Y2Ni2Au (Cmmm, #65) by r2SCAN → magnetic moment per atom 0.0 μB per atom
SbAsSe3 (Pnma, #62) by r2SCAN+D4 → exfoliation energy per unit area 19.6 meV/Å^2, depth of the highest occupied state below the vacuum level in an isolated layer 5.306 eV, total magnetic moment per area of an isolated single layer 0 μB per nm², calculated monolayer Eg,dir − Eg 0.25 eV, calculated bulk-to-monolayer band-gap widening 0.35 eV
GeSb3S6 (Cmc21) by r2SCAN+rVV10 → magnetic moment per atom 0.0 μB per atom
La7In3 (Cmmm) by r2SCAN+rVV10 → average surface energy γ_avg of the Wulff particle 0.90 J/m^2, flatness of the crystal's equilibrium form 1.098, elongation of the Wulff shape 1.05, sphericity of the Wulff shape 0.93, formation energy at a particle size of 5 nm -0.185 eV per atom
Fe(SCN)2 (C2/m, #12) by r2SCAN+rVV10 → volumetric mass density 2.49 g cm⁻³, decomposition energy ΔEd (compound minus competing phases) 365 meV atom⁻¹, cohesive energy of the solid 5.05 eV per atom
LiPa3O8 (C2) by r2SCAN → volume per atom 13 Å^3/atom
Ta5NbC4 (C2/m), (100) surface by PBEsol → electron work function 4.4 eV
Ho2Os2Al (Immm, #71) by r2SCAN → formation energy from the elements -0.5 eV per atom
Co3Ni5 (Cmmm, #65) by r2SCAN → bulk modulus B 218 GPa
SiSeS (P21/c) by r2SCAN+D4 → bulk modulus B 17 GPa
Cu2ZnSnSe2S2 (Fmm2, #42) by r2SCAN+rVV10 → calculated Eg (direct) 0.15 eV, calculated band gap including spin-orbit coupling 0.14 eV
Ba2ZnO3 (C2/c, #15) by r2SCAN → volumetric mass density 6.16 g cm⁻³, decomposition energy ΔEd (compound minus competing phases) -28 meV atom⁻¹, cohesive energy of the solid 4.78 eV per atom
(31-2) Zr4ON4 surface (C2/m, #12) by r2SCAN → surface energy γ 1.3 J/m^2
Cu2CdGeTe4 (Pmn2_1, #31) by r2SCAN+rVV10 → magnetic moment per atom 0.0 μB per atom
(411) Ga16AsN15 surface (Im-3m, #229) by r2SCAN (remark: perhaps lowered by a distortion) → surface energy γ 0.6 J/m^2
Ca2ZnSi2O7 (P-42_1m, #113) by G₀W₀@r2SCAN → calculated G0W0 band gap 7.25 eV
Y2Rh3Sn5 (Cmc2_1, #36) by r2SCAN → volumetric mass density 8.53 g cm⁻³, decomposition energy ΔEd (compound minus competing phases) -18 meV atom⁻¹, cohesive energy of the solid 4.84 eV per atom, density of states at the Fermi level 0.40 per eV per atom
(110) Sr3LaMn2O8 surface (Amm2, #38) by r2SCAN → surface energy γ 1.1 J/m^2
MgAg3In3 (R-3m, #166) by r2SCAN → volume per atom 21 Å^3/atom
CaO, nitrogen at an interstitial site (N_i) by the study of a defect (r2SCAN, against HSE06's band edges) → defect formation energy (DFE) with EF at the center of the band gap, under defect-favoring growth conditions 5.70 eV, formation energy of the interstitial with the Fermi level at midgap, referenced to the pure element 4.67 eV
ZnAl2S4 (I-4, #82) by r2SCAN → volumetric mass density 2.82 g cm⁻³, decomposition energy ΔEd (compound minus competing phases) -23 meV atom⁻¹, cohesive energy of the solid 4.12 eV per atom [expt.: ZnAl2S4 (wurtzite, P63mc): density 2.65 g/cm³ (experimental density)]
Sr2YbNbO6 (P2_1/c, #14) by r2SCAN+rVV10 (remark: the magnetic order is undecided) → largest atomic magnetic moment 0.94 μ_B, volume magnetization μ0M 0.09 T, FM stabilisation energy against the most favourable competing order 0.0 meV per magnetic atom
(101) LaPtAl3 surface (I4mm, #107) by r2SCAN → surface energy γ 1.5 J/m^2
2H-BaMnO3 (P6_3/mmc, #194) by r2SCAN → volume per atom 14 Å^3/atom [expt.: volume 13.54 Å³/atom (diffraction)]